Task: estimate the HISS result for CdZn4Se3Te2 [Cm].
Answer: average volume per atom 26.0 Å³/atom

Task: estimate the DFT (PBEsol) result for NpF₃ [P6₃/m, hexagonal].
Answer: enthalpy of formation -3.29 eV/atom

Task: estimate the hybrid DFT (HSE06) result for ZnSe [R3m, rhombohedral].
Answer: average volume per atom 23.2 Å³/atom
In the lab, ZnSe (F-43m) shows a volume of 22.55 Å³/atom (diffraction).

Q: What does DFT (PBEsol) give for Cu₂AgSb [P4/mmm, tetragonal]?
A: The enthalpy of formation is 0.11 eV/atom.

Task: estimate the DFT (r2SCAN) result for Nb8Mn [I4/mmm].
Answer: DOS within ~0.2 eV of E_F 1.144 states/eV per atom

Task: estimate the hybrid DFT (HSE06) result for ordered Cs₀.₅Rb₀.₅O [C222₁, orthorhombic] (C2-type order, 75% pairs of dissimilar atoms).
Answer: theoretical band gap 3.33 eV

Q: What does DFT (LDA) give for ordered Hf₀.₇₅Ti₀.₂₅O₂ [Pm3̄m, cubic]?
A: The average volume per atom is 10.0 Å³/atom.

Q: What does MS0 give for LiFeO2 [I41/amd] (spins up-up-down-down)?
A: The net magnetic moment μ is 0.00 Bohr magnetons per atom.

Q: What does DFT (LDA) give for chalcopyrite AgGaSe₂ [I4̄2d, tetragonal]?
A: The energy at which optical absorption first reaches 10 per micrometre is 1.725 eV, the reflectance (589 nm) is 36.22 %, the refractive index at 589 nm is 3.610, the extinction coefficient at 589 nm is 1.177, the refractive index at 193 nm is 1.838 and the extinction coefficient at 193 nm is 2.166.
As measured, it has a refractive index of 2.8 (chalcopyrite).

Task: estimate the evGW0@r²SCAN result for Mg4ZnS5 [R3m].
Answer: theoretical direct gap E_g,dir 4.681 eV

Q: What does hybrid DFT (HSE06) give for Sc₂YAlN₄ [Cmm2, orthorhombic]?
A: The calculated density is 4.665 g/cm³, the mean nearest-neighbour distance is 2.119 Å, the lattice constant a is 4.529 Å, the unit-cell edge length b is 13.30 Å and the c-axis lattice parameter is 9.282 Å.

Task: estimate the DFT (r2SCAN) result for Rb₂GeBr₃Cl₂I [Cm, monoclinic] (Cm-type order, 50% pairs of dissimilar atoms).
Answer: energy at which optical absorption first reaches 10 per micrometre 5.184 eV, reflectance (589 nm) 12.07 %, refractive index at 589 nm 2.005, extinction coefficient at 589 nm 0.301, refractive index at 193 nm 2.101 and extinction coefficient at 193 nm 0.713

Q: What does SevenNet-l3i5 (machine-learned potential) give for WCr₂PtC [P4/mmm, tetragonal] (biaxially strained by +1% in the (001) plane)?
A: The elastic strain energy is 3.793 meV atom⁻¹ and the mean in-plane normal stress in the tension-positive convention is 4.762 GPa.

Task: estimate the DFT (LDA) result for Ge [C2/m, monoclinic].
Answer: average volume per atom 22.7 Å³/atom
In the lab, Ge (Fd-3m) shows a volume of 22.64 Å³/atom (298 K, diffraction).

Q: What does DFT (PBEsol) give for Mn₂CoSi [I4/mmm, tetragonal] (remark: doubtful; without LO-TO splitting)?
A: The ω_max(Γ) is 362 cm-1.

Task: estimate the DFT (PBEsol) result for ordered Ga₀.₅Al₀.₅P₀.₂₅As₀.₇₅ [P3m1, trigonal] ([0001] axis strained uniaxially by +2%).
Answer: orientationally averaged effective hole mass (harmonic average) 0.175 m₀, elastic strain energy 3.882 meV atom⁻¹ and uniaxial stress (tension positive) 2.802 GPa